First-principles data

cubic BP
functional: r²SCAN+SOC
computed E_gap: 1.42 eV
measured: band gap = 2.0 eV (298 K)

B1 Li1 O4 Pb1 (I-4)
functional: HSE06@PBE
computed E_gap: 2.85 eV

P1 Sb3 Sc4 (Pm-3m)
functional: DFT (PBEsol)
bulk modulus K: 78 GPa

CdCl2-type CdBr2 (R-3m)
functional: PET-OMAD-S+D3(BJ) (machine-learned potential)
κl,avg (300 K): 1.874 W/m-K
κ_lat ⊥ c at room temperature: 2.363 W/m-K
lattice thermal conductivity in the c direction at room temperature: 0.894 W/m-K
direction-averaged lattice contribution to the thermal conductivity at room temperature with every element isotopically pure: 1.881 W/m-K

B2 PdCu (Pm-3m), (001)-plane biaxial strain: +2.4%, cell clamped out of plane
functional: DFT (PBEsol)
ρλ product along [001]: 8.707 10⁻¹⁶ Ω m²
strain energy: 16.55 meV per atom
average in-plane stress (tensile positive): 7.968 GPa

K5 Na3 S4 (P-43m)
functional: DFT (PBEsol)
bulk modulus K: 23 GPa

Sb1 Te2 Tl1 (R-3m)
functional: PET-OMAD-S (machine-learned potential)
remark: without LO-TO splitting
top zone-centre optical mode: 136 cm⁻¹

Al2PSb (P-4m2)
functional: DFT (PBEsol)
bulk modulus K: 67 GPa

cristobalite-type BPO4 (I-4), -1.5% biaxial strain in the (100) plane
functional: DFT (PBE)
computed lowest direct bandgap: 7.749 eV

S1 Ti1 (P4/nmm)
functional: DFT (PBEsol)
single-crystal elastic constant C13: 76.99 GPa
single-crystal elastic constant C33: 94.73 GPa
single-crystal elastic constant C44: 38.33 GPa
intraband plasma frequency ωp (isotropic average): 5.232 eV
intraband plasma energy for polarisation parallel to the basal plane: 6.245 eV
Drude plasma energy ħω_p along the c axis: 2.031 eV

La1 N2 (Fm-3m)
functional: PET-MAD-S 1.6 (machine-learned potential)
lowest zone-center optical phonon frequency (negative if imaginary): 296.9 cm⁻¹

β-cristobalite-type GeO2 (I-42d)
functional: PBEsol+D3
volume: 15.0 Å^3/atom
measured: GeO2 (P42/mnm): volume = 9.22 Å³/atom (diffraction)

3C-SiC, -3% strain along the [001] axis, no transverse cell relaxation
functional: DFT-LDA
hole effective mass (harmonic mean over directions): 0.511 m_e
strain energy: 11.58 meV per atom
applied uniaxial stress (σ > 0 for tension): -12.29 GPa
measured: unstrained SiC (3C, F-43m): hole mass = 0.45 m_e

Al1 Ga1 N2 (R3m), biaxial ε∥ = +0.8%, (0001) plane
functional: DFT (PBEsol)
vL (polycrystal): 8.440 km s⁻¹
isotropic aggregate VS: 4.868 km s⁻¹
Debye temperature derived from elastic moduli: 721.7 K

rock salt LiI, biaxial ε∥ = -1.5%, (001) plane
functional: PBE+D3
computed lowest direct bandgap: 4.397 eV
measured: unstrained LiI (rock salt, Fm-3m): band gap = 6.1 eV (mostly low-temperature values)

zinc blende BAs, under 10 GPa
functional: PET-OMat-S (machine-learned potential)
κl,avg (300 K): 1084 W/m-K
direction-averaged lattice contribution to the thermal conductivity at room temperature with every element isotopically pure: 1212 W/m-K
measured: BAs (zincblende, F-43m) at ambient pressure: thermal conductivity = 1300 W/(m K) (single crystal, 298 K)

Cu2 La1 (P6/mmm), under 5 GPa
functional: optB88-vdW
remark: without LO-TO splitting
top zone-centre optical mode: 210 cm⁻¹

NiCoSi2 (P4/mmm)
functional: DFT (PBEsol)
computed E_gap: 0.00 eV

2H-SnS2, under 6 GPa
functional: GW (G₀W₀@PBEsol)
computed E_gap: 1.35 eV
measured: SnS2 (hexagonal, P-3m1) at ambient pressure: band gap = 2.3 eV

NiAs-type PtBi (P63/mmc)
functional: PET-OMAD-S (machine-learned potential)
remark: without LO-TO splitting
top zone-centre optical mode: 167 cm⁻¹

Mg1 Se2 Zn1 (P3m1), biaxial ε∥ = -0.5%, (0001) plane
functional: revTPSS
volume: 24.4 Å^3/atom

Ag1 Ru3 (P4/mmm)
functional: MACE-MPA-0 (machine-learned potential)
remark: without LO-TO splitting
top zone-centre optical mode: 157 cm⁻¹

C1 Hf4 N2 (I4/mmm)
functional: DFT (PBEsol)
single-crystal elastic constant C33: 394.6 GPa
single-crystal elastic constant C44: 130.8 GPa
ν (Hill average): 0.269
vL (polycrystal): 5.412 km s⁻¹
isotropic aggregate VS: 3.043 km s⁻¹
Debye temperature derived from elastic moduli: 425.3 K

As1 B2 Sb1 (P-4m2), biaxial ε∥ = +2.4%, (001) plane
functional: HSE06@PBE
computed E_gap: 1.01 eV

zinc-blende GaAs (F-43m), -1.5% biaxial strain in the (111) plane
functional: HSE06@PBE
computed lowest direct bandgap: 1.238 eV
measured: unstrained GaAs (F-43m): band gap = 1.43 eV (bulk)

Cu1 O2 Rh1 (C2/m)
functional: DFT (PBEsol)
bulk modulus K: 187 GPa

Ni1 Se1 (P6_3/mmc), using the NiS cell parameters
functional: PW91
net magnetization: 0.00 μ_B/atom

LiNO3 (R-3c)
functional: PET-OMAD-S (machine-learned potential)
Hill shear modulus: 31.67 GPa
Hill-averaged Young's modulus: 76.32 GPa
single-crystal elastic constant C11: 109.9 GPa
single-crystal elastic constant C12: 25.09 GPa
single-crystal elastic constant C13: 13.31 GPa
single-crystal elastic constant C33: 74.22 GPa

KTaO3 (Pm-3m), at 15 GPa
functional: DFT (PBE)
remark: doubtful
hole effective mass (harmonic mean over directions): 1.346 m_e

rock salt SrSe
functional: LDA+SOC
volume: 28.9 Å^3/atom
measured: volume = 30.23 Å³/atom (diffraction)

Al1 B1 N2 (R-3m)
functional: DFT-LDA
volume: 6.7 Å^3/atom

rock-salt ScAs (Fm-3m)
functional: DFT (PBEsol)
remark: without LO-TO splitting
top zone-centre optical mode: 249 cm⁻¹